[DFT-PBE] CrMoO6 [P4/mmm]: mean atomic volume = 13.0 Å3/atom
[DFT-PBE] AlAs₃Ga₂InSb [Pmm2]: electronic DOS in a window of about ±0.2 eV centered on the Fermi energy = 0.011 states/eV per atom
[MACE-MPA-0+D3(BJ) (machine-learned potential)] CdMg₃S₆Zn₂ [P3m1]: ΔE_f = -1.13 eV atom⁻¹
[SevenNet-0 (machine-learned potential)] Al₂O₃ [R-3], biaxial ε_∥ = -3%, (0001) plane: mean atomic volume = 8.7 Å3/atom [experimental value: unstrained Al2O3 (R-3c): volume 8.48 Å³/atom (diffraction)]
[DFT-PBEsol] AsNb₂O₁₀Ta [Pm], [010] axis strained uniaxially by -3% (remark: doubtful: the gap is so narrow that the bands may be inverted): harmonic average of the effective mass of holes over crystal directions = 1.896 mₑ
[DFT-PBEsol] LiMgSn [F-43m]: electronic DOS in a window of about ±0.2 eV centered on the Fermi energy = 0.425 states/eV per atom, mean Fermi speed = 8.394 10⁵ m/s
[DFT-PBE] TaNb3O8 [Pmmm], +2% biaxial strain in the (010) plane: theoretical band gap E_g = 0.00 eV
[DFT-PBEsol] HfVN2 [P4/mmm], spins alternating (001) planes: electronic DOS in a window of about ±0.4 eV centered on the Fermi energy = 0.666 states/eV per atom, maximum atom-resolved spin moment = 0.919 Bohr magnetons, energy relative to the ferromagnetically initialized configuration = -6.98 meV per V atom